Simulation summary

Task: estimate the HSE06@PBE result for the (11-20) InGaAlAs₃ surface in P3m1 (8.2 Å film).
Answer: electron affinity χ 3.76 eV

Q: What does MACE-MPA-0 (machine-learned potential) give for a Ge_{Si} center in Co₃NiSi₈ in Pm-3m (1 in 16)?
A: The ΔE_sub is 0.63 eV.

Task: estimate the GGA-PBE result for a Sn_{Al} center in Al₄As₃P in P-43m (1 in 16).
Answer: length of lattice vector a 5.713 angstrom, average bond length at the dopant site (4 nearest neighbors) 2.674 angstrom and change in average atomic volume 1.840 %

Task: estimate the SCAN result for a neutral Ge vacancy in GeSiO4 in Cmmm (24-atom cell).
Answer: calculated widest gap in the density of states around E_F 3.141 eV and calculated highest occupied to lowest unoccupied eigenvalue gap 0.000 eV

Task: estimate the r2SCAN meta-GGA result for the (001) rock-salt silver(I) chloride surface (16.3 Å film).
Answer: ionization potential (IP) 5.67 eV
Measurements on AgCl (Fm-3m) find an ionisation energy of 6 eV (photoemission threshold).

Q: What does r2SCAN meta-GGA give for a Sr_{Y} center (7-fold site) in LaY₂LuO₆ in Pm (1 in 6)?
A: The calculated widest gap in the density of states around E_F is 4.146 eV and the calculated highest occupied to lowest unoccupied eigenvalue gap is 0.440 eV.

Task: estimate the GGA-PBE result for a Bᵢ⁰ center in CsBaSb₄ in Pm (36-atom cell, from the pure elements).
Answer: formation enthalpy 2.11 eV

Q: What does GGA-PBEsol give for the (010) surface of ScCu3In2O6 in C2/m (14.8 Å film)?
A: The ionization potential (IP) is 4.39 eV.

Task: estimate the PBE+D3 result for the (001) rock-salt calcium selenide surface in Fm-3m (5.9 Å film).
Answer: ionization potential (IP) 5.02 eV

Q: What does SCAN give for Ta3Nb2C5 in R-3m (remark: doubtful: it includes the strain energy of another functional's geometry)?
A: The E_form is -0.63 eV atom⁻¹.

Q: What does SevenNet-l3i5 (machine-learned potential) give for Ti₃CoPd₂Ge₃ in Amm2?
A: The atomic volume is 15.1 Å3/atom.

Task: estimate the GGA-PBE result for the (001) surface of WAl12 in Im-3 (3.8 Å film).
Answer: work function 4.20 eV

Q: What does HSE06@PBE give for the (010) SnGeS₂ surface in Cm (5.9 Å film)?
A: The calculated band gap is 0.84 eV.

Task: estimate the GGA-PBE result for a Cu_{S}⁰ center in copper cobalt sulfide in I4₁/amd (28-atom cell) (remark: doubtful).
Answer: DOS near E_F (about ±0.4 eV) 0.434 states/eV per atom

Task: estimate the GGA-PBE result for an atomically thin sheet of ZrSnSe₃S.
Answer: work function 5.80 eV

Task: estimate the PET-MAD-S 1.6 (machine-learned potential) result for rock-salt lead(II) telluride in Fm-3m.
Answer: atomic volume 35.1 Å3/atom
Measurements on it find a volume of 33.73 Å³/atom (diffraction).

Task: estimate the GGA-PBE result for the (10-10) wurtzite gallium(III) phosphide surface in P6₃mc (6.6 Å film).
Answer: calculated band gap 1.46 eV
Experiment gives GaP (wurtzite, P63mc) a band gap of 2.13 eV (nanostructure, 4 K).

Task: estimate the r2SCAN meta-GGA result for a N_{O} center (next to 1 W) in tungstic oxide in P-42₁m (8.33% N) (remark: doubtful).
Answer: highest spin magnetic moment among all atomic sites 0.594 μB

Task: estimate the GGA-PBEsol result for NbPdSi in Pnma.
Answer: length of lattice vector a 6.404 angstrom, b-axis lattice constant 3.744 angstrom, length of lattice vector c 7.413 angstrom, ρ 8.499 g/cm3, average nearest-neighbor distance 2.496 angstrom and minimum distance between any two atoms 2.406 angstrom
As measured, NbPdSi (Pnma) has a = 6.43, b = 3.767, c = 7.444 Å (Guinier powder X-ray diffraction, on the paper's own axes).

Q: What does SevenNet-0 (machine-learned potential) give for a neutral Zn interstitial in Zn5SSe4 in Cm (30-atom cell, from the pure elements)?
A: The formation enthalpy is 1.77 eV.

Task: estimate the rev-vdW-DF2 result for a (110) thin film of SnPbS₂ (about 12 Å thick ({100} on the underlying cubic axes), with Mg for the outermost Pb).
Answer: ionization potential (IP) 4.44 eV

Q: What does HSE06 hybrid DFT give for an atomically thin sheet of 1T-hafnium disulphide (1 layer)?
A: The ionization potential (IP) is 6.93 eV.

Q: What does DFT-LDA give for the (11-20) w-boron nitride surface in P6₃mc (7.7 Å film)?
A: The specific surface energy is 2.83 J/m^2.

Task: estimate the GGA-PBEsol result for the (11-20) O3-sodium cobalt oxide surface (4.3 Å film).
Answer: calculated band gap 0.00 eV